Computed values

* TiTaSi2 (space group Immm), (010) surface, 4.5 Å film: MACE-MPA-0 (machine-learned potential) surface energy 1.2 J/m2
* δ-WN (space group P-6m2), (11-20) surface, 5.7 Å film: PBE work function 4.5 eV; vs measured: WN (phase not stated): work function 5 eV
* NbIn3N4 (space group Pm-3m), neutral Nb-on-In antisite, 32-atom cell, from the pure elements: SevenNet-l3i5 (machine-learned potential) defect formation energy -2.7 eV
* Cu2Sb-type MnAlGe (space group P4/nmm), Co substituting for Mn, 12.5% Co: PBEsol lattice constant a 3.858 Å, lattice constant c 5.769 Å, mean distance from the doped site to its 12 nearest neighbours 2.581 Å, change in volume per atom -0.494 %
* Cu3Al (space group P21/m, no. 11): r2SCAN density of states within about 0.4 eV of the Fermi level 0.264 states/eV per atom
* tellurium (Te) (space group P3121, no. 152), (0001) facet, film 11.9 angstroms in thickness: r2SCAN work function 5.7 eV; vs measured: Te (P3121): work function 4.73 eV (approximate, photoelectric threshold)
* NbWC (space group P3m1, no. 156): MACE-MPA-0 (machine-learned potential) lowest optical phonon at the zone centre (negative if imaginary) 101.0 cm⁻¹
* rock-salt TaC (space group Fm-3m), (001) surface, 13.4 Å film: PBE mean distance to the nearest neighbour 2.184 Å, distance between the film's outermost nuclei 11.34 Å, shortest distance between two atoms 2.080 Å
* polar orthorhombic hafnium oxide (100) (space group Pca21, no. 29), film 10.5 angstroms in thickness: PBE electron affinity 2.9 eV; vs measured: HfO2 (phase not stated): electron affinity 2.5 eV
* HfZrPbSiO8 (space group I-4m2, no. 119): HSE06@PBE calculated band gap 3.9 eV
* C14 HfAl2 (10-10) (space group P63/mmc, no. 194), film 9.0 angstroms in thickness: r2SCAN work function 3.9 eV
* Sr2LaTaAs4 (100) (space group C2/m, no. 12), film 21.4 angstroms in thickness: PBE work function 1.8 eV
* Na4IrO4 (space group I4/m), (001) surface, 4.7 Å film: PBEsol mean distance to the nearest neighbour 2.073 Å, distance between the film's outermost nuclei 2.305 Å, shortest distance between two atoms 1.920 Å
* ordered BeCd0.5Zn0.5Te1.5Se0.5 (010) (space group Cm, no. 8), film 4.1 angstroms in thickness: HSE06@PBE calculated smallest direct gap 3.448 eV
* monoclinic cesium dihydrogen phosphate (space group P21/m, no. 11): r2SCAN lattice constant a 4.917 Å, lattice constant b 6.295 Å, lattice constant c 7.883 Å; vs measured: a = 7.907, b = 6.388, c = 4.888 Å (monoclinic, paraelectric room-temperature phase, 300 K, powder X-ray diffraction, on the paper's own axes)
* RuPtGeSi (space group P21, no. 4): r2SCAN lattice constant a 4.777 Å, lattice constant b 4.814 Å, lattice constant c 4.902 Å, density 11.71 g/cm³, mean distance to the nearest neighbour 2.528 Å, β of the conventional cell 92.67 °
* cubic antiperovskite trisodium oxybromide: PBE lattice constant a 4.610 Å; vs measured: a = 4.566 Å (295 K, powder X-ray diffraction)
* MgTaNbO6 (space group P-421m), (001) surface, 9.2 Å film: r2SCAN surface energy 2.2 J/m2
* Al2NP (11-20) (space group P3m1, no. 156), film 8.7 angstroms in thickness: PBE+D3(BJ) ionization energy 5.0 eV
* HfReSi (space group P31m, no. 157): PBEsol density of states within about 0.4 eV of the Fermi level 0.283 states/eV per atom
* MgHf2O5 (001) (space group Cmcm, no. 63), film 15.7 angstroms in thickness: PBEsol calculated band gap 3.6 eV
* TiWO4 (100) (space group I-4m2, no. 119), film 7.8 angstroms in thickness: r2SCAN surface energy 1.0 J/m2
* AuGaTe2 (space group R3m), (11-20) surface, 8.9 Å film: PBE ionization energy 4.8 eV
* ordered Cd0.5Hg0.5Se0.5Te0.5 (space group P3m1, no. 156), neutral mercury-on-selenium antisite defect (Hg_Se), 36 atoms/cell: PBEsol mean outward shift of the defect site's first shell of neighbours 0.208 Å, largest shift of a host atom 0.506 Å